DFT results

* ZrTiO4 (zirconium titanate) (P2/c, monoclinic), (001) face, film thickness 10.2 Å: PBE E_vac − E_VBM 5.90 eV
* Hf7ZrCN7 (P1, triclinic), neutral vacancy on the nitrogen sublattice (site 5 of 7), supercell size: 32 atoms: r2SCAN average DOS within approximately ±0.4 eV of the Fermi level 0.260 states/eV per atom
* epsilon-indium monoselenide: LDA (remark: doubtful: the gap is so narrow that the bands may be crossed or inverted) calculated band-gap energy 0.08 eV; vs experiment: band gap 1.31 eV (4 K, near-band-edge photoluminescence peak)
* In3PAsSb (Imm2, orthorhombic), (100) face, film thickness 10.9 Å: HSE06 calculated band-gap energy 1.19 eV
* HgZnSeTe (R3m, rhombohedral), phosphorus replacing tellurium, site fraction 1/7: PBEsol calculated HOMO-LUMO energy gap ΔEHL 0.000 eV
* zinc-blende SiGe: LDA calculated band-gap energy 0.45 eV; vs experiment: Si0.5Ge0.5 (alloy, amorphous): optical gap 1.43 eV (film, hydrogenated a-Si,Ge:H, about 50 at.% Ge, magnetron sputtered, Tauc plot)
* Rb2SbBr6 (Fm-3m), (111) surface, 6.1 Å film: PET-MAD-S 1.6 (machine-learned potential) surface formation energy 0.09 J/m²
* BP (boron phosphide), (110) film, ~10 Å thick, outermost P replaced by Sb: PBEsol work function φ 4.05 eV
* FeB-type hafnium monosilicide, (100) face, film thickness 3.5 Å: optB88-vdW calculated band-gap energy 0.00 eV
* LiCH3S3 (Pna21, orthorhombic), neutral vacancy on the carbon sublattice, vs. pure elements, 64 atoms/cell: PBE+D4 (remark: doubtful: it includes the strain energy of another functional's geometry) formation energy E_f -0.35 eV
* V2CSi (R-3m), N substituting for C, 25% N: LDA (VWN) average DOS within approximately ±0.4 eV of the Fermi level 0.938 states/eV per atom
* SrPtAs (P63/mmc), (11-20) surface, 4.2 Å film: RPBE (remark: doubtful: it includes the strain energy of another functional's geometry) surface formation energy 0.67 J/m²
* B2 ScRu (Pm-3m), Hf substituting for Sc, 1 in 16: MACE-MPA-0 (machine-learned potential) energy of substitution -0.91 eV
* GeSSe (P3m1), sheet, 1 layer: PBE+D3 (remark: doubtful: it includes the strain energy of another functional's geometry) ΔEf -0.13 eV/atom
* Mg-Cu-Al compound MgCuAl2 (Cmcm, orthorhombic): r2SCAN average DOS within approximately ±0.2 eV of the Fermi level 0.266 states/eV per atom
* BiSbSTe2 (R3m, rhombohedral): r2SCAN+D3(BJ) calculated direct band gap 0.272 eV
* zirconium iron palladium silicide (ZrFePdSi2) (I-4m2, tetragonal), (100) face, film thickness 3.9 Å: PBE (remark: doubtful) calculated band-gap energy 0.00 eV
* K2ClBr (R-3m, rhombohedral), (11-20) face, film thickness 9.0 Å: HSE06@PBE CBM depth below vacuum 1.36 eV
* Ge2BiSbTe5 (Cm): HSE06 (remark: doubtful: it includes the strain energy of another functional's geometry) excess enthalpy over a mechanical mixture of Cm Ge2Bi2Te5 and Cm Ge2Sb2Te5 0.311 meV per atom
* Ti2SiGe (Pmmm): PBE average DOS within approximately ±0.4 eV of the Fermi level 0.662 states/eV per atom
* zircon-type hafnium silicate, (110) face, film thickness 11.6 Å: PBEsol E_vac − E_VBM 7.93 eV
* tin zinc selenide (SnZnSe2) (R3m, rhombohedral), sheet, 4L: LDA (remark: doubtful) CBM depth below vacuum 6.27 eV
* Sn2Ge2SeTe3 (Pm, monoclinic): r2SCAN calculated width of the largest electronic gap close to EF 0.514 eV, calculated HOMO-LUMO energy gap ΔEHL 0.514 eV
* Al4P3As (Cm, monoclinic), (010) face, film thickness 5.9 Å: PET-MAD-S 1.6 (machine-learned potential) surface formation energy 1.00 J/m²
* TiGeO4 (Cmmm, orthorhombic): PBE0 calculated width of the largest electronic gap close to EF 3.670 eV, calculated HOMO-LUMO energy gap ΔEHL 3.670 eV
* In3P2Sb (P3m1), Ge substituting for Sb, 1 in 4: LDA (remark: doubtful: the moment doesn't fit the electron count, so bands are partly filled on this k-mesh) net spin magnetisation per cell 0.648 Bohr magnetons, maximum atom-resolved spin moment 0.154 Bohr magnetons
* Ru-Ni compound RuNi, (100) film, thickness ≈ 8 Å, indexed as {111} in the underlying cubic cell: revPBE average DOS within approximately ±0.2 eV of the Fermi level 1.421 states/eV per atom
* bcc tungsten: rSCAN average DOS within approximately ±0.4 eV of the Fermi level 0.415 states/eV per atom
* Cr-Fe-Ni-Cu compound CrFeNiCu (P4mm, tetragonal), (110) face, film thickness 5.2 Å: PBEsol (remark: doubtful) avg. NN distance rNN 2.426 angstrom, slab thickness between the outermost nuclei 3.501 angstrom, min. internuclear distance 2.391 angstrom
* CdIn2Se4 (I-42m), (101) surface, 5.2 Å film: PBE E_vac − E_VBM 6.05 eV
* Ba2Sr2Hf3ZrO12 (P-1): PBE excess enthalpy over a mechanical mixture of Cmcm BaSrHf2O6 and Cmcm BaSrZr2O6 0.245 meV per atom
* SnSiC2 (R3m), Pb substituting for Si, 1 in 7: PBE energy of substitution 2.57 eV